{"compound": "matlockite-type BaFI", "method": "DFT-PBEsol", "heat of formation [eV per atom]": -3.01}
{"compound": "ReSeTe", "space_group": "P-6m2, no. 187", "method": "rev-vdW-DF2", "heat of formation [eV per atom]": 0.09}
{"compound": "Mn3PF12", "space_group": "Im-3m, no. 229", "method": "PBE+U", "heat of formation [eV per atom]": -2.90}
{"compound": "Sn2In3", "space_group": "Fmmm, no. 69", "method": "LAK", "remark": "doubtful: it includes the strain energy of another functional's geometry", "heat of formation [eV per atom]": 0.21}
{"compound": "Zr2CaBaO6", "space_group": "P4/mmm, no. 123", "method": "DFT-PBE", "heat of formation [eV per atom]": -3.24}
{"compound": "Cd6SSe5", "space_group": "P3m1, no. 156", "method": "AM05", "heat of formation [eV per atom]": -0.55}
{"compound": "TlGaCu2S4", "space_group": "I-4, no. 82", "method": "MACE-MPA-0+D3(BJ) (machine-learned potential)", "heat of formation [eV per atom]": -0.47}
{"compound": "ordered Ge0.25Si0.75O2", "space_group": "P321, no. 150", "system": "P321 order with 12% unlike pairs", "method": "DFT-PBE", "heat of formation [eV per atom]": -2.50}
{"compound": "CdCaGe", "space_group": "P-62m, no. 189", "method": "PBE+D3(BJ)", "heat of formation [eV per atom]": -0.55}
{"compound": "Mn2Zr Laves phase", "method": "MACE-MPA-0 (machine-learned potential)", "heat of formation [eV per atom]": -0.23, "measured": "formation enthalpy -66.6 kJ/mol, or -0.2301 eV/atom (high-temperature drop calorimetry)"}
{"compound": "GaLaSe3", "space_group": "Pm-3m, no. 221", "method": "PET-OMAD-S (machine-learned potential)", "heat of formation [eV per atom]": -0.81}
{"compound": "ZnSn2Se3", "space_group": "P-3m1, no. 164", "method": "SCAN", "remark": "doubtful: it includes the strain energy of another functional's geometry", "heat of formation [eV per atom]": -0.36}